compound, symmetry, system, method, remark, result, experimental value
Zn4S2TeSe, P-4m2, -, HSE06@PBE, -, theoretical smallest direct gap 1.963 eV, -
NbSi6C5Ge2, R3m, -, SevenNet-0 (machine-learned potential), doubtful: it includes the strain energy of another functional's geometry, formation energy 0.05 eV per atom, -
SnMgGe2Sb4, Cm, "uniaxial [010] strain of +3%, laterally clamped", DFT (LDA), doubtful, energy relative to the unstrained cell 7.230 meV/atom, -
CdSnSeTe, -, two-dimensional crystal, DFT-PBE, doubtful, ionization energy 4.52 eV, -
GaInPSb, R3m, uniaxial [0001] strain of -2.4%, WC, -, density of states within about 0.2 eV of the Fermi level 0.140 states/eV per atom, -
FeCoNi, P3m1, +1% biaxial strain in the (0001) plane, MEAM (force field), -, volume 11.4 Å³ per atom, -
Pt2FeMo, Pmmm, -, EAM (force field), -, volume 14.3 Å³ per atom, -
CuAsTe, Pnma, -, r2SCAN+rVV10, -, density of states within about 0.4 eV of the Fermi level 0.197 states/eV per atom, -
HgBe3S2Te2, R3m, -, MACE-MPA-0 (machine-learned potential), -, bulk modulus 55 GPa, -
Sr4RhNbO8, C2/m, -, MACE-MPA-0 (machine-learned potential), -, bulk modulus 117 GPa, -
LiNaB2F8, Amm2, (010) in-plane biaxial strain of -1%, DFT-PBEsol, doubtful, hole mass (harmonic mean over directions) 6.088 m_e, -
Ni2YP2C, I4/mmm, -, PET-OMat-S (machine-learned potential), -, bulk modulus 161 GPa, -
1T-PtSe2, P-3m1, -1% biaxial strain in the (0001) plane, PBE+D3(BJ), -, "density of states within about 0.2 eV of the Fermi level 0.244 states/eV per atom; energy relative to the unstrained cell 2.397 meV/atom; mean in-plane stress, positive in tension -1.949 GPa", -
fcc Ag, -, -, DFT-PBEsol, -, mean Fermi velocity 14.15 10⁵ m/s; shear modulus (Hill average) 35.72 GPa; Young's modulus (Hill average) 97.45 GPa; elastic constant C11 144.8 GPa; elastic constant C12 106.9 GPa; elastic constant C44 54.45 GPa, "shear modulus = 30.3 GPa (293 K, isotropic aggregate), Young's modulus = 76 GPa (fcc), C11 = 124 GPa (single crystal, 300 K), C12 = 90.7 GPa (fcc, single crystal, 298 K, adiabatic), C44 = 46.1 GPa"
ScBN2, P-6m2, constrained to the AlBN2 lattice, DFT-r2SCAN, doubtful, density of states within about 0.2 eV of the Fermi level 0.087 states/eV per atom, -
YSc2In2N5, Cm, +2% biaxial strain in the (001) plane, SevenNet-0 (machine-learned potential), -, "energy relative to the unstrained cell 8.484 meV/atom; mean in-plane stress, positive in tension 5.150 GPa", -
PbSb2O6, P-31m, "(10-10) biaxial strain, ε_∥ = +2.4%, ε_⊥ = 0", DFT-PBEsol, without LO-TO splitting, highest zone-center phonon 607 cm⁻¹, -
GeAsSe, -, two-dimensional crystal, SevenNet-l3i5 (machine-learned potential), without LO-TO splitting, highest zone-center phonon 274 cm⁻¹, -
ScYCe2O6, P3m1, at 8 gigapascals, LAK, -, largest spin moment on one atom 0.981 μB, -
Cu2MgSnS4, P-3m1, at 2 GPa, DFT-PBE, -, change in volume -4.902 %, -
Ru3TiO8, C2/m, uniaxial [001] strain of -1%, DFT-r2SCAN, -, volume 10.5 Å³ per atom, -
rock-salt LiCl, Fm-3m, -, HSE06@PBE, -, theoretical band gap 7.88 eV, "band gap = 9.5 eV (NaCl structure, approximate value)"
1T-NbSe2, P-3m1, -, DFT-PBE, doubtful: it includes the strain energy of another functional's geometry, formation energy -0.83 eV per atom, -
NbSiC2, P3m1, -, MACE-MPA-0 (machine-learned potential), without LO-TO splitting, highest zone-center phonon 699 cm⁻¹, -